| Compound | Space group | Theory | Result | experiment |
|---|---|---|---|---|
| CrRuIr2 | Pmm2 | r²SCAN | bulk modulus 291 GPa | - |
| VMoPd4 | Pmmm | r²SCAN | stiffness matrix element C44 124 GPa; stiffness matrix element C55 54.9 GPa; stiffness matrix element C66 130 GPa | - |
| Li2AgUCl8 | P-1 | r2SCAN+U | net magnetic moment μ 0.08 μB/atom | - |
| Ti2VPt | Ama2 | r²SCAN | average atomic basin volume of titanium from Bader analysis 11.0 Å^3; average atomic basin volume of vanadium from Bader analysis 13.0 Å^3; average atomic basin volume of platinum from Bader analysis 25.8 Å^3 | - |
| NiSn2F6 | P-3 | r2SCAN+U+rVV10 | CBM effective mass 4.70 m_e | - |
| CuV3O8 | P-1 | HSE06 | largest sphere-integrated V moment magnitude 0.76 Bohr magnetons; largest sphere-integrated Cu moment magnitude 0.74 Bohr magnetons | - |
| C4H8CuN2O6 | P2_1/c | r2SCAN+U+rVV10 | maximum spin moment within an atomic sphere 0.73 Bohr magnetons; average spin splitting in the highest 1 eV of occupied states 0.014 eV; mean spin splitting ⟨ΔE_s⟩ of the empty bands (lowest 1 eV) 0.002 eV; energy of the most stable non-altermagnetic spin configuration with respect to the most stable altermagnetic one 0.0 meV per magnetic atom | - |
| LaSc2Pt2 | I4/mmm | r²SCAN | V_zz(La) 6.51 ×10²¹ V/m²; η_Q(La) 0.00; La quadrupolar coupling magnitude 32.4 MHz; highest nuclear quadrupole resonance frequency of lanthanum 6.95 MHz; V_zz(Sc) 1.57 ×10²¹ V/m²; η_Q(Sc) 0.00 | - |
| LaRhIr | Imma | r²SCAN | unscreened intraband plasma energy 3.10 eV; smallest principal Drude plasma energy ħω_p 3.02 eV; ħω of the lowest plasmon 10.78 eV; −ε′/ε″ (633 nm) 0.44; solar absorptance of an opaque sample 36 %; visible light transmission (VLT) through a 10 nm film 20 % | - |
| Ni2Fe3Sn(PO4)6 | R3 | r2SCAN+U | spontaneous magnetization 0.50 T; degree of spin polarisation at the Fermi energy 40 % | - |
| PbTeO4 | C2/c | r²SCAN | stiffness matrix element C11 212 GPa; stiffness matrix element C12 45.8 GPa; stiffness matrix element C13 65.5 GPa; stiffness matrix element C22 172 GPa; stiffness matrix element C23 72.0 GPa; stiffness matrix element C33 151 GPa | - |
| Pr2(C2O4)3·6H2O | P-1 | r2SCAN+rVV10 | a-axis hole effective mass 1.5 m_e | - |
| CoAsO4 | Imma | r2SCAN+U shifted to the HSE06 gap | index of refraction along a at a wavelength of 589 nm 2.18; RI at 589 nm (along b) 2.12; refractive index n_c at 589 nm 2.15 | - |
| Hf2MoZn | P4/mmm | r²SCAN | ε′(633 nm) 5.9; imaginary part of the dielectric constant at a wavelength of 633 nm 15 | - |
| TaRuOsAl | F-43m | r²SCAN | ⟨q_Bader⟩(Ta) 1.50 e; ⟨q_Bader⟩(Ru) -1.33 e; ⟨q_Bader⟩(Os) -2.23 e; ⟨q_Bader⟩(Al) 2.05 e | - |
| La12Co5Zn | Immm | r²SCAN | La 5d orbital occupancy per atom 2.4; occupied La 5d band centre relative to E_F -1.47 eV; La 4f orbital occupancy per atom 0.2; occupied La 4f band centre relative to E_F -1.22 eV; Co 3d orbital occupancy per atom 7.9; occupied Co 3d band centre relative to E_F -1.70 eV | - |
| NiRh5Al4 | P4/mmm | r²SCAN | maximum ρλ over the transport axes 33.5 ×10⁻¹⁶ Ω m²; degree of transport spin polarisation 35 % | - |
| ScGaAl | P6_3/mmc | r²SCAN | Ga quadrupolar coupling magnitude 18.6 MHz; highest nuclear quadrupole resonance frequency of gallium 9.31 MHz; V_zz(Al) 1.95 ×10²¹ V/m²; η_Q(Al) 0.00; Al quadrupolar coupling magnitude 6.91 MHz; highest nuclear quadrupole resonance frequency of aluminum 2.07 MHz | - |
| SrAl2O4 | P6_122 | HSE06 | calculated minimum direct energy gap 5.67 eV; calculated band gap in the presence of spin-orbit coupling 5.67 eV | SrAl2O4 (P21): optical gap 6.5 eV (onset of fundamental absorption in VUV spectra), band gap 6.5 eV |
| ZnTe6O13 | R-3 | r²SCAN | electronic band gap at the r2SCAN level without SOC 3.50 eV | - |
| CaRh2In9 | P6/mmm | r²SCAN | ⟨q_Bader⟩(Ca) 1.42 e; ⟨q_Bader⟩(Rh) -0.98 e; ⟨q_Bader⟩(In) 0.06 e | - |
| Hf2ZrBi | P21/m | r²SCAN | Hf 5d orbital occupancy per atom 3.1; occupied Hf 5d band centre relative to E_F -1.79 eV; Zr 4d orbital occupancy per atom 3.1; occupied Zr 4d band centre relative to E_F -1.87 eV; Bi 6s orbital occupancy per atom 1.6; occupied Bi 6s band centre relative to E_F -11.97 eV | - |
| BaAuZn2Al | I4mm | r²SCAN | Ba 5p orbital occupancy per atom 6.0; occupied Ba 5p band centre relative to E_F -13.54 eV; Au 5d orbital occupancy per atom 9.8; occupied Au 5d band centre relative to E_F -4.78 eV; Zn 3d orbital occupancy per atom 10; occupied Zn 3d band centre relative to E_F -7.42 eV | - |
| C12H8O3 | P-1 | r2SCAN+rVV10 | CBM effective mass 2.00 m_e | - |
| Th2B2C3 | Pnnm | r²SCAN | maximum ρλ over the transport axes 124 ×10⁻¹⁶ Ω m² | - |
| NiFe2(PO4)2 | P2_1/c | r2SCAN+U | c-axis hole mass m_h,c 28 m_e | - |
| Ag3CuIn4Te8 | P-4 | r2SCAN+rVV10 | Ag 4d orbital occupancy per atom 9.9; occupied Ag 4d band center relative to the valence band maximum -3.98 eV; Cu 3d orbital occupancy per atom 9.8; occupied Cu 3d band center relative to the valence band maximum -2.00 eV; In 5s orbital occupancy per atom 1.1; occupied In 5s band center relative to the valence band maximum -6.28 eV | - |
| CaLaRh5As2 | P4/mmm | r²SCAN | hyperbolic bandwidth 0.00 eV; mean imaginary part of the interband dielectric function from 800 to 2500 nm 39 | - |
| CoFeRhS4 | P4122 | r²SCAN | ⟨q_Bader⟩(Co) 0.87 e; ⟨q_Bader⟩(Fe) 1.31 e; ⟨q_Bader⟩(Rh) 0.62 e; ⟨q_Bader⟩(S) -0.70 e | - |
| BaSrAgZn | Amm2 | r²SCAN | bulk modulus 23 GPa | - |
| C10H16ClCuN4S2 | C2/c | r2SCAN+rVV10 | m_h at 6° to [001] 17 m_e; hole effective mass along b 32 m_e | - |
| YTiPd6 | P4/mmm | r²SCAN | CIELAB lightness L* 81; CIE 1976 a* coordinate 5; b* coordinate in CIELAB colour space 4; C* (CIELAB color) 7 | - |